{"formula": "monoclinic HfS₈TiZr₂", "sg": "Pm", "case": "isolated sheet, 1L", "xc": "rVV10", "electron affinity [eV]": 5.71}
{"formula": "rhombohedral Cd₅Se₃Te₂", "sg": "R3m", "xc": "HISS", "computed smallest direct gap [eV]": 1.296, "experiment": "CdSe0.6Te0.4 (hexagonal, P63mc): band gap 1.55 eV (film, optical absorption)"}
{"formula": "tetragonal CrV₇(100) slab", "sg": "I4/mmm", "case": "film 10.4 angstroms in thickness", "xc": "r²SCAN", "surface energy [J/m²]": 2.73}
{"formula": "tetragonal Br₂I₄PtRb₂", "sg": "I4/mmm", "case": "sulfur-for-bromine substitution, 1-in-8 replacement", "xc": "r²SCAN", "substitution energy [eV]": 2.00}
{"formula": "tetragonal Al₂Ru", "sg": "I4/mmm", "case": "niobium-for-aluminum substitution, 1-in-18 replacement", "xc": "optPBE-vdW", "substitution energy [eV]": 1.61}
{"formula": "triclinic Mo₃Os₂Te₈W", "sg": "P1", "xc": "mBEEF", "remark": "doubtful: it includes the strain energy of another functional's geometry", "energy of formation [eV per atom]": -0.24}
{"formula": "CuIn2S2Se2", "sg": "C2", "case": "neutral Se vacancy, 35-atom cell, from the pure elements", "xc": "r²SCAN", "defect formation energy [eV]": 0.92}
{"formula": "rhombohedral Al₃In₂P₅(112̄0) slab", "sg": "R3m", "case": "film 4.0 angstroms in thickness", "xc": "GGA-PBEsol", "ionization potential [eV]": 5.77}
{"formula": "orthorhombic Al₈MoTaTi₂", "sg": "Pmm2", "case": "mercury-for-aluminum substitution (site 3 of 8), 1-in-16 replacement", "xc": "WC", "density of states within about 0.4 eV of the Fermi level [states/eV per atom]": 0.534}
{"formula": "monoclinic Ag₂SSc₂Se₇Ti₂", "sg": "Cm", "xc": "PET-OMAD-S (machine-learned potential)", "volume [Å³ per atom]": 22.5}
{"formula": "monoclinic Mo₁₀Ta(100) slab", "sg": "C2/m", "case": "film 16.8 angstroms in thickness", "xc": "r²SCAN", "remark": "doubtful: the cell may not be fully relaxed", "work function [eV]": 3.68}
{"formula": "hexagonal As₄Ca₃P₂Sr₃", "sg": "P6̄2m", "case": "tin-for-phosphorus substitution, 1-in-6 replacement", "xc": "LDA", "remark": "doubtful", "net spin moment of the cell [μB]": 0.002, "largest spin moment on one atom [μB]": 0.000}
{"formula": "Cd2Zn2SSe3", "sg": "Amm2", "xc": "RS-DDH", "computed widest gap near the Fermi level [eV]": 1.937, "computed gap between filled and empty levels [eV]": 1.937}
{"formula": "cubic N₄OSr₈(001) slab", "sg": "F4̄3m", "case": "film 5.4 angstroms in thickness", "xc": "vdW-DF-cx", "surface energy [J/m²]": 0.70}
{"formula": "rhombohedral Mg₄PtSi₂", "sg": "R3̄m", "case": "zinc-for-platinum substitution, 1-in-4 replacement", "xc": "r²SCAN", "density of states within about 0.4 eV of the Fermi level [states/eV per atom]": 0.294}
{"formula": "Mg4Pt3", "sg": "R-3m", "case": "(0001) surface, 7.1 Å film", "xc": "r²SCAN", "computed band gap [eV]": 0.00}
{"formula": "trigonal CoCu₂Ni", "sg": "P3m1", "xc": "N12", "density of states within about 0.2 eV of the Fermi level [states/eV per atom]": 0.917, "mean Fermi velocity [10⁵ m/s]": 3.039, "spin polarisation near the Fermi level [%]": -63.57, "largest spin moment on one atom [μB]": 1.507}
{"formula": "MoPd2", "sg": "I4/mmm", "case": "neutral O interstitial, 27-atom cell", "xc": "r²SCAN", "largest shift of a host atom [Å]": 0.217}
{"formula": "trigonal BaFeIO₆", "sg": "P312", "case": "neutral barium self-interstitial, supercell of 27 atoms", "xc": "r²SCAN+rVV10", "remark": "not the ground state", "computed widest gap near the Fermi level [eV]": 0.704, "computed gap between filled and empty levels [eV]": 0.000}
{"formula": "hexagonal AsPb₃Zr₅", "sg": "P6₃/mcm", "case": "neutral vacancy on the zirconium sublattice (8-fold site), supercell of 36 atoms", "xc": "r²SCAN", "density of states within about 0.4 eV of the Fermi level [states/eV per atom]": 0.556}
{"formula": "monoclinic AsCoO₄", "sg": "C2/m", "case": "isolated sheet, 2 ML", "xc": "TASK", "ionization potential [eV]": 7.55}
{"formula": "orthorhombic Cd₂SSe", "sg": "Pmm2", "case": "mercury-for-cadmium substitution (site 5 of 6), 1-in-16 replacement", "xc": "HSE", "substitution energy [eV]": 1.00}
{"formula": "tetragonal AlPt₈(100) slab", "sg": "I4/mmm", "case": "film 16.5 angstroms in thickness", "xc": "r²SCAN", "surface energy [J/m²]": 2.23}
{"formula": "2H-tantalum diselenide", "sg": "P6₃/mmc", "case": "germanium-for-tantalum substitution, 1-in-8 replacement", "xc": "r²SCAN+D3(BJ)", "lattice constant a [Å]": 3.480, "lattice constant c [Å]": 12.96, "mean distance from the doped site to its 6 nearest neighbours [Å]": 2.671, "change in volume per atom [%]": 1.732}